## CoRuAl (F-43m)
LAK results
net spin moment: 0.96 μB per atom

## Fe₃Co₂Pd (P4/mmm)
RPBE results
net spin moment: 2.05 μB per atom

## ordered Ba₀.₅Sr₀.₅RuO₃ (Amm2), +1.5% axial strain in the [100] direction
DFT (PBE) results
remark: doubtful
net spin moment: 0.07 μB per atom

## rhombohedral BiFeO₃ (R3c), +2% axial strain in the [0001] direction
DFT (PBEsol) results
net spin moment: 0.00 μB per atom
lab value: BiFeO3 (perovskite): saturation moment per atom 0.01 μB (in a saturating field, 5 K, weak ferromagnetism of canted antiferromagnet, epitaxial film, SQUID magnetometry)

## CrMnP2S6 (C2), +1% biaxial strain in the (001) plane
rev-vdW-DF2 results
net spin moment: 0.70 μB per atom

## FeMoSi₂ (P2₁)
DFT (PBE) results
net spin moment: 0.17 μB per atom

## Ba₃CoGaO₆ (R3̄c)
r2SCAN meta-GGA results
net spin moment: 0.00 μB per atom

## hcp Ni (P6₃/mmc)
PW91 results
remark: doubtful
net spin moment: 0.62 μB per atom
lab value: Ni (fcc, Fm-3m): saturation moment per atom 0.61 μB

## NbFe₆Ge₆ (P6/mmm)
DFT (PBE) results
net spin moment: 0.66 μB per atom

## Rb₂AgMnF₆ (Fm3̄m), -0.8% axial strain in the [111] direction
DFT (PBEsol) results
net spin moment: 0.40 μB per atom

## CrNbTe4 (Cmmm)
DFT (PBEsol) results
net spin moment: 0.42 μB per atom

## NiFe (P-6m2)
SCAN results
net spin moment: 1.73 μB per atom
lab value: Fe0.5Ni0.5 (alloy, Fm-3m): saturation moment per atom 1.65 μB (magnetisation)

## K₅BaCrAs₄ (Cc)
DFT (PBE) results
net spin moment: 0.09 μB per atom

## GdScFe₄ (F4̄3m), under 12 GPa
r2SCAN meta-GGA results
remark: not the ground state
net spin moment: 2.38 μB per atom

## MgMnGeO₅ (C2/c)
r2SCAN meta-GGA results
net spin moment: 0.37 μB per atom

## MoAg6 (Fm-3m)
DFT (PBEsol) results
remark: doubtful
net spin moment: 0.58 μB per atom

## Fe2PtNi9 (Cmmm)
DFT-LDA results
net spin moment: 0.93 μB per atom

## RuCo (Pm), -0.75% biaxial strain in the (001) plane
DFT-LDA results
net spin moment: 0.28 μB per atom

## CrTiN₂ (P4/mmm), +2.4% axial strain in the [001] direction
r2SCAN meta-GGA results
net spin moment: 0.65 μB per atom

## TaMoO₄ (P2₁/c), under +3.38% shear between [001] and [010]
DFT (PBE) results
net spin moment: 0.49 μB per atom

## KTi2TaO6 (P4mm), at 15 GPa
AM05 results
remark: not the ground state
net spin moment: 0.14 μB per atom

## CdFeCr₂O₆ (Pmc2₁)
PBE+U results
net spin moment: 0.00 μB per atom

## CuMnS₂ (R3̄m)
DFT-LDA results
remark: not the ground state
net spin moment: 0.99 μB per atom

## Cs₂SnCoO₃ (Pnma)
PBE+U results
net spin moment: 0.43 μB per atom

## La₂FeAlO₆ (Fm3̄m), under 6 GPa
DFT (PBEsol) results
remark: doubtful: the cells may be in different spin or electronic states, so their differences needn't come from the stated change
net spin moment: 0.35 μB per atom

## PtCrO₂ (R3̄m)
DFT (PBEsol) results
remark: not the ground state
net spin moment: 0.73 μB per atom

## Fe₇Co₆Ni (P2/m), -0.5% biaxial strain parallel to (001)
revPBE results
net spin moment: 2.22 μB per atom

## MoCrSi₂ (P2₁), -0.8% biaxial strain parallel to (001)
DFT (PBE) results
remark: doubtful
net spin moment: 0.32 μB per atom

## Gd₂LaCo₂ (R3̄)
PBE+U results
net spin moment: 2.89 μB per atom

## K3CrF7 (P4/mbm)
r2SCAN meta-GGA results
net spin moment: 0.18 μB per atom

## CoPtPdMn (Pmmm), -2.4% uniaxial strain along [010]
r2SCAN meta-GGA results
net spin moment: 0.00 μB per atom

## NaMnBi (P4/nmm)
r2SCAN meta-GGA results
net spin moment: 0.00 μB per atom